Calculated properties

BLYP run on CsRbCa2Bi2 (P4mm) (remark: without LO-TO splitting) finished: ω_max(Γ) = 164 cm-1
DFT (LDA) run on fluorite-type NiSi₂, +2.25% biaxial strain parallel to (110) (remark: without LO-TO splitting) finished: ω_max(Γ) = 346 cm-1
DFT (r2SCAN) run on Si2Ge3C (Imm2), at 10 GPa (remark: without LO-TO splitting) finished: ω_max(Γ) = 711 cm-1
GFN1-xTB (tight binding) run on BeCu₂Cl₄ (I4̄2m) (remark: without LO-TO splitting) finished: ω_max(Γ) = 550 cm-1
PET-MAD-S 1.6+D3(BJ) (machine-learned potential) run on CdHgSe₂ (Cm), under biaxial strain of +1.5% in the (001) plane, other dimensions fixed (remark: without LO-TO splitting) finished: ω_max(Γ) = 177 cm-1
PET-OMAD-S (machine-learned potential) run on Sc₃Pb₂ (R3̄m) (remark: without LO-TO splitting) finished: ω_max(Γ) = 256 cm-1
HSE12 run on Zr₂Fe₂Al (Immm), -3% [100] uniaxial strain (remark: without LO-TO splitting) finished: ω_max(Γ) = 343 cm-1
DFT (LDA) run on In3YSb2Se6 (Cm) (remark: without LO-TO splitting) finished: ω_max(Γ) = 188 cm-1
DFT-PBEsol run on CdMgSSe (Cm) (remark: without LO-TO splitting) finished: ω_max(Γ) = 325 cm-1
DFT-PBEsol run on ZnGeP₂ (P4̄m2) (remark: without LO-TO splitting) finished: ω_max(Γ) = 377 cm-1 [experimental value: ZnGeP2 (I-42d): highest zone-centre phonon 399 cm⁻¹ (optical phonon spectroscopy)]
BLYP run on NiAs-type NiS (remark: without LO-TO splitting) finished: ω_max(Γ) = 267 cm-1 [experimental value: NiS (R3m): highest zone-centre phonon 370 cm⁻¹ (Raman)]
r²SCAN+D3(BJ)-ATM run on RbBrF₆ (R3̄m) (remark: without LO-TO splitting) finished: ω_max(Γ) = 565 cm-1 [experimental value: RbBrF6 (R-3): highest zone-centre phonon 564 cm⁻¹ (powder, Raman spectroscopy at room temperature)]